First-principles data

ordered ScAl0.5In0.5O3 (R3) by PBE -> mean high-frequency relative permittivity 4.472, directionally averaged long-wavelength refractive index 2.115, ne − no -0.057
ordered Ta0.5Nb0.5C (R-3m), (0 1 0) facet, 9.4 Å thick layer by PBEsol -> work function 4.00 eV
ordered Mg0.2Zn0.8O (R3m), Ga substituting for Zn (GaZn) (site 4 of 4), substituted fraction x = 1/12 by PBE -> calculated energy of the lowest unoccupied state relative to the highest occupied state 0.000 eV
Co6Pd (C2/m), (100) surface, 12.6 Å film by PBE -> density of states within about 0.2 eV of the Fermi energy 1.120 states/eV per atom, spin polarisation near the Fermi level -72.15 %, largest atomic spin magnetic moment 1.960 Bohr magnetons
SnSi2Ge3 (P3m1), Ga substituting for Si (GaSi) (site 2 of 2), substituted fraction x = 1/8 by vdW-DF2 -> density of states within about 0.4 eV of the Fermi energy 0.119 states/eV per atom
WMoO6 (Amm2), sheet, 1 layer by LDA (remark: doubtful) -> work function 8.84 eV
PbHfS3 (Pnma), (0 1 0) facet, 3.8 Å thick layer by PBE -> EA 4.10 eV
InS (Fm-3m) by LDA -> V/N 21.3 Å³ per atom; vs expt.: InS (Pnnm): volume 23.29 Å³/atom (diffraction)
ordered Zr0.5Ti0.5Si2 (F222) by MACE-MPA-0 (machine-learned potential) -> V/N 15.3 Å³ per atom
BiInAsSb (R3m), (11-20) facet, 4.1 Å thick layer by PBEsol -> surface formation energy 0.30 J m⁻²
CaMgRh4O8 (F-43m) by r²SCAN (remark: doubtful: it includes the strain energy of another functional's geometry) -> E_form -1.46 eV per atom
Nb3B2 (P4/mbm) by PBE -> E_form -0.67 eV per atom
ordered HfS0.5Se1.5 (Pm), Te substituting for Se (TeSe) (site 1 of 3), substituted fraction x = 1/12 by rev-vdW-DF2 -> calculated width of the largest electronic gap close to EF 0.281 eV, calculated energy of the lowest unoccupied state relative to the highest occupied state 0.281 eV; vs expt.: undoped HfS0.5Se1.5 (alloy, P-3m1): band gap 1.35 eV (300 K, optical absorption edge)
PbSnO2 (P4mm), freestanding sheet, 2-layer by rev-vdW-DF2 -> cleavage energy Ecl 0.56 J m⁻²
Mg3Zn2O5 (C2/m), (100) surface, 17.3 Å film by SevenNet-l3i5 (machine-learned potential) -> surface formation energy 2.13 J m⁻²
WSSe (R3m), sheet, 2 layers by MS2 (remark: doubtful) -> EA 4.64 eV
InAl3PAs3 (Cm), Cd substituting for In, 1 in 4 by LDA -> calculated width of the largest electronic gap close to EF 1.344 eV, calculated energy of the lowest unoccupied state relative to the highest occupied state 0.000 eV
ordered InP0.5As0.5 (R-3m), (11-20) facet, 7.8 Å thick layer by r²SCAN -> surface formation energy 0.60 J m⁻²
GeSi9 (I-4m2), neutral Ge-on-Si antisite (site 4 of 5), 50-atom cell by PBEsol -> average nearest-neighbor outward relaxation at the defect site 0.039 Å, maximum displacement of a host atom from its unrelaxed position 0.040 Å
Al5As4Sb (R3m), (11-20) surface, 6.1 Å film by PBEsol -> average nearest-neighbor distance ⟨dNN⟩ 2.470 Å, film thickness (nucleus to nucleus) 4.984 Å, separation of the closest pair of atoms 2.430 Å
Cd3ZnSe2Te2 (P3m1), (11-20) surface, 8.9 Å film by PBE -> surface formation energy 0.11 J m⁻²
ordered Ga0.25Al0.75N (P3m1), (11-20) facet, 6.3 Å thick layer by PBEsol -> IP 5.88 eV
ordered Hf0.5Zr0.5O2 (I-4m2), (1 0 0) facet, 6.0 Å thick layer by HSE06@PBE -> calculated energy gap 5.57 eV
Ga2AlAs2Sb (I-4m2), (1 0 0) facet, 8.4 Å thick layer by PBE+D3(BJ) -> EA 3.98 eV
Li2BrCl (P4/mmm) by PBE -> maximum phonon frequency at Γ (simulation cell) 248.0 cm-1, excess enthalpy over a mechanical mixture of Fm-3m LiBr and Fm-3m LiCl 14.69 meV per atom
NbN, (11-20)-oriented film, around 8 angstroms thick, outermost niobium swapped out for zirconium by PBEsol -> work function 3.65 eV
B-Ta2O5, neutral vacant O site (VO) (site 1 of 3), 28-atom host supercell, Ta-rich regime by PBEsol -> ΔEf 2.53 eV
AlCu (P-6m2), (11-20) facet, 7.0 Å thick layer by LDA -> calculated energy gap 0.00 eV; vs expt.: bulk AlCu (body-centered orthorhombic): band gap 0 eV (metallic, no gap)
W2Se3Te (P-1), neutral Te vacancy, 24-atom cell by HSE06@PBE -> calculated width of the largest electronic gap close to EF 1.023 eV, calculated energy of the lowest unoccupied state relative to the highest occupied state 1.023 eV
Ga2AlN3 (P63mc), Pb substituting for Ga (PbGa) (site 1 of 2), substituted fraction x = 1/12 by r²SCAN -> cell spin magnetic moment 1 Bohr magnetons, largest atomic spin magnetic moment 0.212 Bohr magnetons
B20 NiSi, (0 0 1) facet, 4.5 Å thick layer by PW91 -> surface formation energy 1.08 J m⁻²
RhCo2 (P-6m2), Au substituting for Co (AuCo) (site 3 of 5), doped with 12.5% gold by WC -> density of states within about 0.4 eV of the Fermi energy 1.149 states/eV per atom, spin polarisation near the Fermi level -30.19 %, cell spin magnetic moment 14.75 Bohr magnetons, largest atomic spin magnetic moment 1.943 Bohr magnetons